* MoBr₃ (No. 221): PBEsol (remark: not the ground state; doubtful) atomic volume 33.8 A^3/atom [measured: MoBr3 (Pmmn): volume = 28.70 Å³/atom (298 K, diffraction)]
* HfNiGa (P-62m), +1.5% biaxial strain in the (0001) plane: r2SCAN atomic volume 15.3 A^3/atom